chalcopyrite AgGaS₂ (I4̄2d), ε_biax = +0.8% in the (110) plane; hybrid DFT (HSE06); lattice constant a: 5.768 Å; lattice constant c: 10.54 Å; density: 4.580 g/cm³; mean distance to the nearest neighbour: 2.362 Å; shortest distance from S to its first shell of neighbours: 2.293 Å; longest distance from S to its first shell of neighbours: 2.582 Å [lab value: unstrained AgGaS2 (I-42d): a = 5.757, c = 10.304 Å (X-ray diffraction), density 4.702 g/cm³ (298 K)]
Ni8AuInSn2 (P3m1); DFT (r2SCAN); lattice constant a: 4.167 Å; lattice constant c: 10.72 Å; density: 10.49 g/cm³; mean distance to the nearest neighbour: 2.522 Å; shortest distance from In to its first shell of neighbours: 2.679 Å; longest distance from In to its first shell of neighbours: 3.146 Å
ScTaS₄ (P2/m); r²SCAN+D3(BJ); lattice constant a: 5.758 Å; lattice constant b: 3.535 Å; lattice constant c: 6.205 Å; density: 4.656 g/cm³; mean distance to the nearest neighbour: 2.455 Å; β of the conventional cell: 90.02 °
Ti4ZrFe5 (P4/mmm), at 6 GPa; DFT (r2SCAN); lattice constant a: 2.950 Å; lattice constant c: 14.81 Å; density: 7.239 g/cm³; mean distance to the nearest neighbour: 2.540 Å; mean distance from the Ti site to its 8 nearest neighbours: 2.533 Å
Mg₃Nb₂O₈ (C2/m), -2% [100] uniaxial strain; DFT (r2SCAN); lattice constant a: 10.26 Å; lattice constant b: 6.109 Å; lattice constant c: 5.173 Å; density: 4.231 g/cm³; mean distance to the nearest neighbour: 1.902 Å; shortest distance from Mg to its first shell of neighbours: 2.060 Å
Mg₆CuGa (Amm2); DFT (r2SCAN); lattice constant a: 4.798 Å; lattice constant b: 6.236 Å; lattice constant c: 10.35 Å; density: 2.993 g/cm³; mean distance to the nearest neighbour: 2.943 Å; shortest distance from Ga to its first shell of neighbours: 2.955 Å
Ca7Bi3O2 (I4/mmm); DFT (r2SCAN); lattice constant a: 4.731 Å; lattice constant c: 27.01 Å; density: 5.161 g/cm³; mean distance to the nearest neighbour: 2.707 Å; shortest distance from Bi to its first shell of neighbours: 3.244 Å; longest distance from Bi to its first shell of neighbours: 3.460 Å
Hf₄Si₂CN (P3̄m1); DFT (r2SCAN); lattice constant a: 3.238 Å; lattice constant c: 13.31 Å; density: 10.94 g/cm³; mean distance to the nearest neighbour: 2.389 Å
U₃O₈ (Cmmm), Cmmm starting structure; DFT-PBEsol; lattice constant a: 6.934 Å; lattice constant b: 11.48 Å; lattice constant c: 4.125 Å; density: 8.516 g/cm³; mean distance to the nearest neighbour: 2.088 Å; shortest distance from U to another atom: 2.062 Å [lab value: U3O8 (orthorhombic, Amm2): density 8.39 g/cm³ (theoretical (fully dense))]
CrPt₂Cd (P4/mmm), -2.4% [110] uniaxial strain; DFT (r2SCAN); lattice constant a: 2.825 Å; lattice constant c: 7.809 Å; density: 14.79 g/cm³; mean distance to the nearest neighbour: 2.696 Å; shortest distance from Pt to its first shell of neighbours: 2.654 Å; longest distance from Pt to its first shell of neighbours: 2.936 Å
RuWMoO₈ (Cm), ε_biax = +1.5% in the (100) plane; DFT-PBEsol; lattice constant a: 20.04 Å; lattice constant b: 3.883 Å; lattice constant c: 3.806 Å; density: 5.706 g/cm³; mean distance to the nearest neighbour: 1.862 Å; shortest distance from W to its first shell of neighbours: 1.774 Å
SrTa₂O₆ (C2/m); hybrid DFT (HSE06); lattice constant a: 10.02 Å; lattice constant b: 3.865 Å; lattice constant c: 7.585 Å; density: 6.814 g/cm³; mean distance to the nearest neighbour: 1.946 Å; β of the conventional cell: 115.1 °
Ta2O5 (C2/m); DFT (r2SCAN); lattice constant a: 8.434 Å; lattice constant b: 6.803 Å; lattice constant c: 5.548 Å; density: 5.995 g/cm³; mean distance to the nearest neighbour: 1.873 Å; β of the conventional cell: 129.7 ° [lab value: Ta2O5 (α, orthorhombic (low)): density 8.3 g/cm³]
Ge3Se2S (Amm2), -1.6% biaxial strain in the (001) plane; r²SCAN+rVV10; lattice constant a: 3.660 Å; lattice constant b: 8.874 Å; lattice constant c: 8.323 Å; density: 5.011 g/cm³; mean distance to the nearest neighbour: 2.483 Å; shortest distance from Se to its first shell of neighbours: 2.492 Å
Sr₂RuCuZn₆ (C2/m), ε_biax = +3% in the (001) plane; DFT (r2SCAN); lattice constant a: 11.46 Å; lattice constant b: 6.636 Å; lattice constant c: 6.710 Å; density: 5.789 g/cm³; mean distance to the nearest neighbour: 2.566 Å; shortest distance from Sr to its first shell of neighbours: 3.325 Å
Hf₅PbSe₈ (C2/m); r²SCAN+rVV10; lattice constant a: 28.33 Å; lattice constant b: 3.613 Å; lattice constant c: 6.353 Å; density: 8.875 g/cm³; mean distance to the nearest neighbour: 2.698 Å; β of the conventional cell: 94.81 °
MnNiN₂ (I4̄2d); DFT (r2SCAN); lattice constant a: 4.281 Å; lattice constant c: 8.442 Å; density: 6.082 g/cm³; mean distance to the nearest neighbour: 1.817 Å
InGa₂NSb₂ (Cm); DFT (r2SCAN); lattice constant a: 13.53 Å; lattice constant b: 3.974 Å; lattice constant c: 5.732 Å; density: 6.045 g/cm³; mean distance to the nearest neighbour: 2.256 Å; β of the conventional cell: 114.1 °
VMo₅Sn₂ (P4̄m2); DFT (r2SCAN); lattice constant a: 5.088 Å; lattice constant c: 5.037 Å; density: 9.780 g/cm³; mean distance to the nearest neighbour: 2.603 Å
C₁₆H₃₀Si₂ (P1̄), at 1 GPa; r²SCAN+D3(BJ); lattice constant a: 5.987 Å; lattice constant c: 8.667 Å; density: 1.171 g/cm³; mean distance to the nearest neighbour: 1.150 Å; shortest distance from Si to its first shell of neighbours: 1.866 Å; longest distance from Si to its first shell of neighbours: 1.883 Å [lab value: C16H30Si2 (P-1): a = 6.363, b = 8.963, c = 9.157 Å (single crystal, 178 K, single-crystal X-ray diffraction, on the paper's own axes)]
Ge₃Si₆C (R3m); DFT (r2SCAN); lattice constant a: 3.761 Å; lattice constant c: 46.23 Å; density: 3.506 g/cm³; mean distance to the nearest neighbour: 2.241 Å; shortest distance from Si to its first shell of neighbours: 1.911 Å; longest distance from Si to its first shell of neighbours: 2.387 Å
Pb₂RuTaO₆ (P4/mmm), ε_biax = +2% in the (110) plane; DFT (r2SCAN); lattice constant a: 4.025 Å; lattice constant c: 8.182 Å; density: 9.932 g/cm³; mean distance to the nearest neighbour: 2.140 Å; shortest distance from Pb to its first shell of neighbours: 2.683 Å; longest distance from Pb to its first shell of neighbours: 3.069 Å
GaBN₂ (Aem2), at 4 GPa; r²SCAN+rVV10; lattice constant a: 5.818 Å; lattice constant b: 5.714 Å; lattice constant c: 4.758 Å; density: 4.559 g/cm³; mean distance to the nearest neighbour: 1.548 Å; shortest distance from B to its first shell of neighbours: 1.454 Å
Na₆CdSn₂ (C2/m); DFT (r2SCAN); lattice constant a: 10.25 Å; lattice constant b: 5.458 Å; lattice constant c: 9.351 Å; density: 3.116 g/cm³; mean distance to the nearest neighbour: 3.041 Å; β of the conventional cell: 96.63 °
GeSn₈C (R3m), at 1 GPa; DFT (r2SCAN); lattice constant a: 4.347 Å; lattice constant c: 54.21 Å; density: 5.808 g/cm³; mean distance to the nearest neighbour: 2.587 Å; shortest distance from C to its first shell of neighbours: 2.186 Å; longest distance from C to its first shell of neighbours: 2.186 Å
C₂₄H₁₄N₂O₂S₂ (P2₁/c); HSE06+D3; lattice constant a: 6.659 Å; lattice constant b: 4.792 Å; lattice constant c: 28.79 Å; density: 1.543 g/cm³; mean distance to the nearest neighbour: 1.184 Å; β of the conventional cell: 92.13 ° [lab value: a = 6.732, b = 4.781, c = 28.098 Å (single crystal, 100 K, synchrotron single-crystal X-ray diffraction, on the paper's own axes)]
LiAgAl2Sn2Se8 (Imm2); DFT (r2SCAN); lattice constant a: 7.646 Å; lattice constant b: 7.912 Å; lattice constant c: 10.95 Å; density: 5.206 g/cm³; mean distance to the nearest neighbour: 2.578 Å; shortest distance from Ag to its first shell of neighbours: 2.552 Å
Ga₄NP₂As (P3m1), at 7.5 GPa; DFT (r2SCAN); lattice constant a: 3.643 Å; lattice constant c: 12.04 Å; density: 5.157 g/cm³; mean distance to the nearest neighbour: 2.172 Å
Mn₂Au₃ (I4/mmm); DFT-PBEsol; lattice constant a: 3.313 Å; density: 14.65 g/cm³; mean distance to the nearest neighbour: 2.714 Å; shortest distance from Mn to its first shell of neighbours: 2.698 Å; longest distance from Mn to its first shell of neighbours: 3.313 Å
SrCa2Cr3Ni3P6 (F222), at 6 GPa; DFT (r2SCAN); lattice constant a: 5.359 Å; lattice constant b: 10.52 Å; lattice constant c: 16.08 Å; density: 5.024 g/cm³; mean distance to the nearest neighbour: 2.384 Å; shortest distance from Sr to its first shell of neighbours: 3.066 Å
ScInSe2 (R3m); DFT (r2SCAN); lattice constant a: 3.903 Å; lattice constant c: 23.32 Å; density: 5.146 g/cm³; mean distance to the nearest neighbour: 2.854 Å
Cd4MnS4Se (I-4), spins ferromagnetic; DFT (r2SCAN); lattice constant a: 9.290 Å; lattice constant c: 5.870 Å; density: 4.666 g/cm³; mean distance to the nearest neighbour: 2.497 Å